monoclinic Ag₄Rb₂S₃ in C2/m was studied in r2SCAN+rVV10, where its calculated widest gap near the Fermi level equals 0.402 eV and its calculated gap between filled and empty levels equals 0.402 eV.
Within HSEsol, scheelite zirconium germanate is found to have a calculated widest gap near the Fermi level of 5.710 eV and a calculated gap between filled and empty levels of 5.710 eV.
Within r2SCAN, a Mn substitutional on Ti (MnTi) in ordered inverse spinel magnesium orthotitanate (1 in every 4 substituted) is found to have a calculated widest gap near the Fermi level of 2.963 eV and a calculated gap between filled and empty levels of 2.963 eV.
Within HISS, neutral F at an interstitial site (Fᵢ) in trigonal O₆PtSrW in P312 (supercell of 27 atoms) is found to have a calculated widest gap near the Fermi level of 2.756 eV, a calculated gap between filled and empty levels of 2.756 eV, a net spin moment of the cell of 1 μB and a largest spin moment on one atom of 0.648 μB.
As substituting for Se (site 3 of 3) in In4Se3S in P63mc (1 in 18) was studied in r2SCAN+D3(BJ), where its calculated widest gap near the Fermi level equals 0.579 eV and its calculated gap between filled and empty levels equals 0.000 eV.
As measured, Sr2SnO4 (Cmce) has an optical gap of 4.6 eV (roughly, at an unstated temperature, by optical absorption). orthorhombic strontium orthostannate (Sr₂SnO₄) in Cmce was studied in HSE06, where its calculated widest gap near the Fermi level equals 4.609 eV and its calculated gap between filled and empty levels equals 4.609 eV.
rhombohedral FeMg₂O₆Ta in R3 was studied in DD-r2SCANH (remark: not the ground state), where its calculated widest gap near the Fermi level equals 4.308 eV, its calculated gap between filled and empty levels equals 4.308 eV and its largest spin moment on one atom equals 4.148 μB.
A neutral Se vacancy (next to 4 Hg) in Hg3Zn3S4Se2 in Cm (36-atom cell) was studied in HISS+SOC, where its calculated widest gap near the Fermi level equals 2.327 eV and its calculated gap between filled and empty levels equals 2.327 eV.
Within BLYP, orthorhombic As₂NaPtRb in Cmcm is found to have a calculated widest gap near the Fermi level of 0.397 eV and a calculated gap between filled and empty levels of 0.397 eV.
A Sr substitutional on Rb (SrRb) in orthorhombic AuBiRb₂ in Cmcm (1 in every 16 substituted) was studied in HSE06, where its calculated widest gap near the Fermi level equals 0.941 eV and its calculated gap between filled and empty levels equals 0.000 eV.
A S substitutional on O (SO) in rhombohedral C₂O₆SrZn in R-3 (4.17% S-doped) was studied in HSE06, where its calculated widest gap near the Fermi level equals 5.051 eV and its calculated gap between filled and empty levels equals 5.051 eV.
A P substitutional on N (PN) (site 2 of 4) in rhombohedral Al₃GaIn₂N₆ in R3 (1 in every 24 substituted) was studied in DD-r2SCANH, where its calculated widest gap near the Fermi level equals 2.839 eV and its calculated gap between filled and empty levels equals 2.839 eV.
Within CAM-B3LYP, a Se substitutional on Te (SeTe) (next to 4 Y) in orthorhombic SrTe₄Y₂ in Cmcm (1 in every 16 substituted) is found to have a calculated widest gap near the Fermi level of 4.325 eV and a calculated gap between filled and empty levels of 4.325 eV.
Within HSE06, Bi substituting for Mg in MgCN2 in R-3m (1 in 8) is found to have a calculated widest gap near the Fermi level of 3.193 eV and a calculated gap between filled and empty levels of 0.000 eV.
A neutral Zn vacancy in CdZnI4 in P-4m2 (24-atom cell) was studied in rVV10, where its calculated widest gap near the Fermi level equals 1.382 eV and its calculated gap between filled and empty levels equals 0.284 eV.
Within DD-RSH-CAM, a Bi substitutional on Ca (BiCa) (site 1 of 3) in monoclinic Ca₅O₆Sr in C2/m (1 in every 15 substituted) is found to have a calculated widest gap near the Fermi level of 2.722 eV, a calculated gap between filled and empty levels of 2.711 eV, a net spin moment of the cell of 1 μB and a largest spin moment on one atom of 0.203 μB.
Within HISS, triclinic Br₃F₃InO₃Sn₅ in P1 (far configuration) is found to have a calculated widest gap near the Fermi level of 2.566 eV and a calculated gap between filled and empty levels of 2.566 eV.
Within DD-r2SCANH, hexagonal BO₃SbSr₃ in P6₃/mmc is found to have a calculated widest gap near the Fermi level of 3.590 eV and a calculated gap between filled and empty levels of 3.590 eV.
Within LDA, a neutral Cs-site vacancy (VCs) in orthorhombic cesium zirconate (Cs₂ZrO₃) in Cmcm (supercell of 36 atoms) is found to have a calculated widest gap near the Fermi level of 3.983 eV and a calculated gap between filled and empty levels of 0.000 eV.
trigonal AlIn₄N₆Sc in P3m1 was studied in HISS, where its calculated widest gap near the Fermi level equals 2.319 eV and its calculated gap between filled and empty levels equals 2.319 eV.
K-site Rb in ZnK2O2 in Ibam, #72 (site fraction 1/12) was studied in HSE06, where its calculated widest gap near the Fermi level equals 3.603 eV and its calculated gap between filled and empty levels equals 3.603 eV.
Within PBEsol, tetragonal ordered Ga₀.₂₅Al₀.₇₅As₀.₅Sb₀.₅ in P-4m2 is found to have a calculated widest gap near the Fermi level of 0.760 eV and a calculated gap between filled and empty levels of 0.760 eV.
Within RS-DDH, ScZn2SbO6 in R3 is found to have a calculated widest gap near the Fermi level of 5.134 eV and a calculated gap between filled and empty levels of 5.134 eV.
A neutral Te vacancy (site 4 of 6) in Cd2ZnTe3 in Pm (24-atom cell) was studied in HSE06, where its calculated widest gap near the Fermi level equals 1.385 eV and its calculated gap between filled and empty levels equals 1.385 eV.
A neutral Na-site vacancy (VNa) (site 5 of 5) in triclinic Na₄NiO₆Te in P-1 (supercell of 48 atoms) was studied in HSE06, where its calculated widest gap near the Fermi level equals 2.205 eV, its calculated gap between filled and empty levels equals 2.205 eV, its net spin moment of the cell equals 7 μB and its largest spin moment on one atom equals 1.736 μB.
An O substitutional on Cl (OCl) in a sheet of AsClTe (1 in every 12 substituted) was studied in HSE06, where its calculated widest gap near the Fermi level equals 1.995 eV and its largest spin moment on one atom equals 0.212 μB.
In experiments on W0.5Mo0.5S2 (alloy, P63/mmc), the band gap is 1.4 eV (photoluminescence at ambient conditions). Within r2SCAN+D3(BJ), orthorhombic ordered W₀.₅Mo₀.₅S₂ in Amm2 is found to have a calculated widest gap near the Fermi level of 1.088 eV and a calculated gap between filled and empty levels of 1.088 eV.
A Ni substitutional on Au (NiAu) (4-fold site) in tetragonal AuCl₃Fr in I4/mmm (1 in every 8 substituted) was studied in HSE06, where its calculated widest gap near the Fermi level equals 0.819 eV, its calculated gap between filled and empty levels equals 0.819 eV, its net spin moment of the cell equals 1 μB and its largest spin moment on one atom equals 1.238 μB.
Within HSE06, orthorhombic B₂BeC₂ in Pmmn is found to have a calculated widest gap near the Fermi level of 1.086 eV and a calculated gap between filled and empty levels of 1.086 eV.
A S substitutional on Br (SBr) (site 1 of 3) in triclinic Br₃CsIn in P-1 (1 in every 18 substituted) was studied in HSE06 (remark: doubtful), where its calculated widest gap near the Fermi level equals 1.344 eV.
A Tl substitutional on Cs (TlCs) in trigonal CoCs₂FS₂ in P-3m1 (1 in every 8 substituted) was studied in evGW0@r2SCAN, where its calculated widest gap near the Fermi level equals 1.777 eV and its calculated gap between filled and empty levels equals 1.777 eV.
Within HSE06, monoclinic Bi₂CsCuS₄ in P2₁/m is found to have a calculated widest gap near the Fermi level of 1.215 eV and a calculated gap between filled and empty levels of 1.215 eV.